Simulation summary

formula, symmetry, case, method, remark, result, expt.
Nb2IrPtSi2, Pmc21, (1+1) SL, DFT-HSE06, -, atomic volume 14.8 Å³ per atom, -
cubic Laves phase NbCo2, -, -, DFT-PBEsol, -, atomic volume 12.3 Å³ per atom, volume 12.95 Å³/atom (diffraction)
AgInSe2, R-3m, -, DFT-PBEsol, -, bulk modulus B0 74 GPa, "AgInSe2 (chalcopyrite, I-42d): bulk modulus 42 GPa"
RuCoCuAl, P4mm, -, DFT-HSE06, doubtful, atomic volume 12.9 Å³ per atom, -
Cu6InSn, P-6m2, (1+1) SL, DFT-r2SCAN, -, E_form 0.00 eV per atom, -
NbSeTe, -, "sheet, two layers, turned 180°, Se over Nb", r2SCAN+rVV10, doubtful, work function 5.23 eV, -
Nb2Ta2Co6AgIr, R3m, 2 + 2 superlattice, DFT-PBEsol, -, density of states within about 0.4 eV of the Fermi energy 1.405 states/eV per atom; spin polarization near EF -6.67 %; maximum local spin moment 0.746 μB, -
Rb2ZrI3Br3, R3m, (1+1) SL, DFT-HSE06, doubtful, electron effective mass 1.43 m_e, -